DFT results

| compound | symmetry | system | experiment | method | remark | result |
|---|---|---|---|---|---|---|
| TiNb3 | P4/mmm | - | - | r²SCAN | - | lowest optical phonon at the zone centre (negative if imaginary) 97.04 cm⁻¹ |
| rhombohedral ordered Sc0.5Al0.5N | R-3m | - | - | GGA-PBEsol | - | elastic constant C33 510.9 GPa; elastic constant C44 143.9 GPa; Poisson's ratio (Hill average) 0.220; longitudinal speed of sound in a polycrystal 10.25 km/s; transverse speed of sound in a polycrystal 6.137 km/s; elastic Debye temperature 946.0 K |
| hexagonal AlCu | P6_3/mmc | - | AlCu (C2/m): band gap = 0 eV (metallic, no gap) | PW91 | - | calculated band gap 0.00 eV |
| trigonal TaTiC | P3m1 | - | - | r²SCAN | - | density 9.940 g/cm³; mean distance to the nearest neighbour 2.152 Å; lattice constant a 3.075 Å; lattice constant c 4.912 Å; mean distance from the Ta site to its 3 nearest neighbours 2.176 Å |
| CuAu-ordered Ga0.5Al0.5N | P-4m2 | - | - | LAK | - | volume 11.1 Å³ per atom |
| Au | - | +1.5% (110) biaxial strain | unstrained Au (Fm-3m): resistivity = 2.4 μΩ cm (300 K) | GGA-PBEsol | - | resistivity at 300 K 2.6 μΩ cm |
| B1 MgS | - | - | volume = 17.61 Å³/atom (diffraction) | GGA-PBEsol | - | volume 17.4 Å³ per atom |
| A15 Mo3Ge | - | - | - | LAK | doubtful | density of states within about 0.2 eV of the Fermi level 0.484 states/eV per atom |
| rutile-type MgH2 | - | under uniaxial strain of -1% in the [110] direction | unstrained MgH2 (P42/mnm): volume = 10.27 Å³/atom (diffraction) | GGA-PBEsol | - | volume 9.9 Å³ per atom |
| HgAl2S4 | I-4 | - | - | PET-OMAD-S (machine-learned potential) | without LO-TO splitting | highest zone-center phonon frequency 446 cm⁻¹ |
| tetragonal SnGeSi4 | I-4m2 | - | - | GW (G0W0@PBE) | - | calculated band gap 0.76 eV |
| Pt2Si | I4/mmm | - | - | r²SCAN | - | density of states within about 0.2 eV of the Fermi level 0.236 states/eV per atom; mean Fermi velocity 11.19 10⁵ m/s; Drude plasma energy (mean over directions) 7.411 eV; Drude plasma energy (in the basal plane) 6.200 eV; Drude plasma energy (along c) 9.374 eV; resistivity times mean free path, ρλ (mean over directions) 10.87 10⁻¹⁶ Ω m² |
| zinc-blende CdS | F-43m | +2.4% biaxial strain in the (001) plane, other dimensions held | unstrained CdS (P63mc): hole mass = 0.8 m_e (density-of-states) | PBEsol+D3 | - | hole mass (harmonic mean over directions) 0.289 m_e; energy relative to the unstrained cell 12.03 meV/atom; mean in-plane stress, positive in tension 3.119 GPa |
| otavite (CdCO3) | R-3c | - | - | GLLB-SC | - | calculated smallest direct gap 5.985 eV |
| tetragonal ordered Ga0.75Al0.25As | I-42m | - | - | PET-OMAD-S (machine-learned potential) | - | mean lattice thermal conductivity at 300 K 25.15 W/(m K); lattice thermal conductivity across the c axis at 300 K 25.69 W/(m K); lattice thermal conductivity along the c axis at 300 K 24.07 W/(m K); mean lattice thermal conductivity at 300 K with a single isotope of each element 25.46 W/(m K) |
| rhombohedral ZrVC2 | R-3m | - | - | GGA-PBEsol | - | resistivity from phonons at 300 K (in the basal plane) 43.12 μΩ cm; resistivity from phonons at 300 K (along c) 27.73 μΩ cm; electron-phonon coupling constant λ 0.656; electrons' mean free path at 300 K 3.340 nm |
| cubic Ag2Na | Fd-3m | - | volume = 20.72 Å³/atom (diffraction) | revPBE+D3(BJ) | - | volume 19.9 Å³ per atom |
| delafossite ScCuO2 | R-3m | - | - | GGA-PBEsol | - | lowest optical phonon at the zone centre (negative if imaginary) 133.8 cm⁻¹; lattice thermal conductivity across the c axis at 300 K 13.85 W/(m K) |
| γ''-Ni3Nb | - | - | - | r²SCAN | - | calculated band gap 0.00 eV |
| orthorhombic Mo2CSi | Pmm2 | - | - | GGA-PBEsol | - | lowest optical phonon at the zone centre (negative if imaginary) 134.1 cm⁻¹; electron-phonon coupling constant λ 0.525; electrons' mean free path at 300 K 4.927 nm |
| chalcopyrite GaCuTe2 | I-42d | - | linear thermal expansion coefficient = 6.9 10⁻⁶/K | GGA-PBEsol | doubtful: differences from other cells or methods may come from unequal k-meshes, smearings or other settings | mean linear thermal expansion coefficient at 300 K 8.185 10⁻⁶/K; mean Grüneisen parameter at 300 K 0.917 |
| trigonal AlBNP | P3m1 | under 2 GPa | - | GGA-PBEsol | - | calculated smallest direct gap 1.290 eV |
| rock-salt PbSe | Fm-3m | -1.5% biaxial strain in the (111) plane | unstrained PbSe (halite, Fm-3m): band gap = 0.26 eV (298 K) | PBE+SOC | - | calculated band gap 0.00 eV |
| fluorite-type Ga2Au | - | under uniaxial strain of +1.2% in the [001] direction | - | r²SCAN | - | density of states within about 0.2 eV of the Fermi level 0.288 states/eV per atom; mean Fermi velocity 11.64 10⁵ m/s; Drude plasma energy (mean over directions) 7.724 eV; Drude plasma energy (in the basal plane) 7.630 eV; Drude plasma energy (along c) 7.910 eV; resistivity times mean free path, ρλ (mean over directions) 10.54 10⁻¹⁶ Ω m² |